{"formula": "KNaLi2Be4P4", "sg": "C2/m", "xc": "HSE06 hybrid DFT", "cell volume per atom [Å^3/atom]": 16}
{"formula": "LaCdSi", "sg": "P63/mmc", "xc": "DFT (PBEsol)", "stiffness matrix element C33 [GPa]": 81.22, "stiffness matrix element C44 [GPa]": 52.48, "Poisson's ratio from the Hill-averaged bulk and shear moduli": 0.241, "polycrystalline longitudinal sound velocity [km/s]": 4.599, "polycrystalline transverse sound velocity [km/s]": 2.688, "elastic Debye temperature θD [K]": 307.4}
{"formula": "Sc2Au2C", "sg": "R-3m", "xc": "r2SCAN meta-GGA", "cell volume per atom [Å^3/atom]": 17}
{"formula": "Cs3RbS2", "sg": "P-4m2", "case": "at p = 1.5 GPa", "xc": "r2SCAN meta-GGA", "static dielectric constant κ": 6}
{"formula": "Y6NiPdAg4", "sg": "C2/m", "xc": "r2SCAN+rVV10", "calculated bandgap [eV]": 0.0}
{"formula": "Fe7Al2", "sg": "P-3m1", "case": "at p = 9 GPa", "xc": "MEAM (force field)", "lowest ω_opt(Γ) (< 0 if imaginary) [1/cm]": 113.5}
{"formula": "NbAgGa2", "sg": "P4/mmm", "xc": "PBEsol+DMFT", "calculated bandgap [eV]": 0.0}
{"formula": "TiCu2", "sg": "Cmcm", "xc": "PBEsol+SOC", "near-Fermi-level density of states (DOS, window half-width ≈ 0.2 eV) [states/eV per atom]": 0.543}
{"formula": "BaS3", "sg": "Aea2", "case": "uniaxially strained by -1.2% along [010]", "xc": "DFT (PBEsol)", "remark": "doubtful", "mean clamped-ion dielectric constant": 5.422, "directionally averaged long-wavelength refractive index": 2.329}
{"formula": "GeBi2STe3", "sg": "R3m", "xc": "rev-vdW-DF2", "formation energy [eV/atom]": -0.3}
{"formula": "CaGeSi", "sg": "Imma", "xc": "SG4", "formation energy [eV/atom]": -0.4}
{"formula": "KNaSnF6", "sg": "P312", "xc": "SevenNet-0 (machine-learned potential)", "cell volume per atom [Å^3/atom]": 18, "measured": "KNaSnF6 (Pna21): volume 15.98 Å³/atom (diffraction)"}
{"formula": "Ti2Pt2SnSi", "sg": "P-4m2", "case": "in the Ti2Pt2GeSi lattice", "xc": "WC", "calculated bandgap [eV]": 0.9}
{"formula": "KNa2LaI6", "sg": "R3", "case": "+1.5% biaxial strain in the (0001) plane", "xc": "r2SCAN meta-GGA", "unit-cell parameter a [Å]": 8.320, "lattice parameter c [Å]": 22.14, "crystallographic density Dx [g/cm3]": 3.699, "mean nearest-neighbour distance [Å]": 3.229, "min. Na–1NN distance [Å]": 3.200, "longest Na–neighbour distance in the first coordination sphere [Å]": 3.322}
{"formula": "CaYIr2Ga", "sg": "Imm2", "case": "+4.5% shear deformation between [001] and [100]", "xc": "r2SCAN meta-GGA", "lowest ω_opt(Γ) (< 0 if imaginary) [1/cm]": 86.65}
{"formula": "TiNbP2", "sg": "P-3m1", "xc": "HISS", "near-Fermi-level density of states (DOS, window half-width ≈ 0.2 eV) [states/eV per atom]": 0.546, "avg. Fermi velocity vF [10⁵ m/s]": 3.969}
{"formula": "Sr2SnSiO6", "sg": "P21", "xc": "HSE06 hybrid DFT", "calculated bandgap [eV]": 4.4}
{"formula": "MgSn5", "sg": "P-62m", "case": "uniaxially strained by +2.25% along [0001]", "xc": "optB88-vdW", "near-Fermi-level density of states (DOS, window half-width ≈ 0.2 eV) [states/eV per atom]": 0.535, "stress along the uniaxial loading direction (positive for tension) [GPa]": 0.995}
{"formula": "1T-SnSe2", "sg": "P-3m1", "case": "+3.38% shear strain between [11-20] and [0001]", "xc": "optB88-vdW", "remark": "without LO-TO splitting", "ω_max(Γ) [1/cm]": 226}
{"formula": "BSe", "sg": "R-3m", "case": "under biaxial strain of +2% in the (0001) plane, other dimensions fixed", "xc": "HSE06+D3(BJ)", "calculated bandgap [eV]": 2.5}
{"formula": "V4GeSn3", "sg": "P-43m", "xc": "DFT (PBEsol)", "remark": "not the ground state", "formation energy [eV/atom]": 1.3}
{"formula": "Sn3As2Se5S", "sg": "P1", "xc": "DFT (PBEsol)", "average distance from Se to the nearest atom [Å]": 2.449}
{"formula": "Ba2RuZnO6", "sg": "Fm-3m", "case": "uniaxially strained by +1% along [111]", "xc": "DFT (PBEsol)", "remark": "not the ground state", "lowest ω_opt(Γ) (< 0 if imaginary) [1/cm]": 111.3}
{"formula": "Y6Zn4InGa", "sg": "C2/m", "xc": "vdW-DF-cx", "near-Fermi-level density of states (DOS, window half-width ≈ 0.4 eV) [states/eV per atom]": 0.781}
{"formula": "Cs2KH6N3", "sg": "Cm", "xc": "mTASK", "remark": "doubtful", "harmonic mean of the directional hole effective masses [mₑ]": 5.664}
{"formula": "fergusonite LaNbO4", "sg": "C2/c", "xc": "r2SCAN meta-GGA", "min. Nb–1NN distance [Å]": 1.852, "longest Nb–neighbour distance in the first coordination sphere [Å]": 1.905}
{"formula": "SrPdSb", "sg": "P63/mmc", "xc": "PET-OMAD-S (machine-learned potential)", "Hill-averaged shear modulus GH [GPa]": 19.68, "VRH Young's modulus [GPa]": 52.95, "stiffness matrix element C11 [GPa]": 112.8, "stiffness matrix element C12 [GPa]": 85.56, "stiffness matrix element C13 [GPa]": 30.30, "stiffness matrix element C33 [GPa]": 57.82}
{"formula": "SrPdH2", "sg": "R-3m", "xc": "DFT (PBEsol)", "compression modulus [GPa]": 40}
{"formula": "NaNbTe2", "sg": "P-6m2", "xc": "DFT (PBEsol)", "remark": "doubtful: the gap is so narrow that the bands may be inverted", "harmonic mean of the directional hole effective masses [mₑ]": 0.560}
{"formula": "RbCl2", "sg": "I4/mmm", "xc": "r2SCAN meta-GGA", "remark": "without LO-TO splitting", "ω_max(Γ) [1/cm]": 356}
{"formula": "In5NAs3Sb", "sg": "R3m", "xc": "SevenNet-0 (machine-learned potential)", "stiffness matrix element C44 [GPa]": 11.12, "Poisson's ratio from the Hill-averaged bulk and shear moduli": 0.378, "calculated Vickers hardness (empirical relation) [GPa]": 1.905, "polycrystalline longitudinal sound velocity [km/s]": 3.390, "polycrystalline transverse sound velocity [km/s]": 1.502, "elastic Debye temperature θD [K]": 166.7}
{"formula": "Fe2GaB2", "sg": "P2/m", "xc": "OFR2", "calculated bandgap [eV]": 0.0}